Simulation summary

Task: estimate the PET-OMat-S (machine-learned potential) result for Cu3Au-type AuAg$_3$.
Answer: polycrystalline longitudinal elastic wave velocity v$_l$ 3.246 km s⁻¹, shear sound speed (polycrystalline) 1.390 km s⁻¹ and Debye temperature from elastic constants 179.1 K

Task: estimate the GGA-PBEsol result for Be3MnAu3Cd (space group R3).
Answer: volume 13.8 Å3/atom

Q: What does PET-OMAD-S (machine-learned potential) give for Al$_3$AsSb$_2$ (space group I-4m2, tetragonal)?
A: The volume is 26.9 Å3/atom.

Task: estimate the SevenNet-0 (machine-learned potential) result for ordered CsSnBr$_{0.5}$Cl$_{2.5}$ (space group I4/mmm, tetragonal).
Answer: arithmetic mean of the Voigt and Reuss shear moduli 6.72 GPa, E$_{Hill}$ 18.19 GPa, elastic stiffness constant C$_{11}$ 30.16 GPa, elastic stiffness constant C$_{12}$ 21.40 GPa, elastic stiffness constant C$_{13}$ 10.58 GPa and elastic stiffness constant C$_{33}$ 39.28 GPa

Q: What does AM05 give for ZrCuSi$_2$ (space group P4/nmm, tetragonal) (-3% (001) biaxial strain)?
A: The density of states N(E) averaged over approximately E$_F$ ± 0.2 eV is 0.369 states/eV per atom, the E$_{strain}$ is 22.89 meV/atom and the avg. in-plane stress (+ = tension) is -8.440 GPa.

Q: What does HSE06 hybrid DFT give for carbon (space group Fd-3m, cubic)?
A: The calculated minimum direct energy gap is 6.990 eV.
Experimentally, C (Fd-3m) has a smallest direct gap of 7.3 eV (ultraviolet reflectance with Kramers-Kronig analysis).

Q: What does r2SCAN meta-GGA give for GaAlNP (space group P3m1, trigonal) (+1% (0001) biaxial strain)?
A: The E$_{strain}$ is 2.497 meV/atom and the avg. in-plane stress (+ = tension) is 2.687 GPa.

Q: What does DFT-LDA give for Ge$_3$Si$_8$C$_3$ (space group Cm, monoclinic)?
A: The calculated energy gap is 0.00 eV.